{"compound": "CaGa2C2", "space_group": "P2/m", "method": "r²SCAN+rVV10", "volume per atom [Å3/atom]": 14.5}
{"compound": "WN", "space_group": "P6₃/mmc", "experiment": "WN (P-6m2): volume = 10.23 Å³/atom (diffraction)", "method": "DFT (PBE)", "volume per atom [Å3/atom]": 10.3}
{"compound": "Ru₄Ge₃Sn", "space_group": "R3", "method": "DFT (PBEsol)", "volume per atom [Å3/atom]": 14.8}
{"compound": "Ge₂SSe₃", "space_group": "C2", "system": "+2.4% biaxial strain in the (001) plane", "method": "SevenNet-0 (machine-learned potential)", "volume per atom [Å3/atom]": 29.0}
{"compound": "AlGaN₂", "space_group": "Pm", "method": "DFT (PBEsol)", "volume per atom [Å3/atom]": 10.9}
{"compound": "TaNbO5", "space_group": "P21/m", "system": "+3.6% biaxial strain in the (001) plane", "method": "SevenNet-l3i5 (machine-learned potential)", "volume per atom [Å3/atom]": 14.9}
{"compound": "TiSi", "space_group": "Fm-3m", "method": "DFT (PBEsol)", "volume per atom [Å3/atom]": 16.0}
{"compound": "zinc-blende ZnS", "system": "-0.5% biaxial strain in the (111) plane", "experiment": "unstrained ZnS (F-43m): volume = 19.78 Å³/atom (diffraction)", "method": "DFT (PBEsol)", "volume per atom [Å3/atom]": 19.1}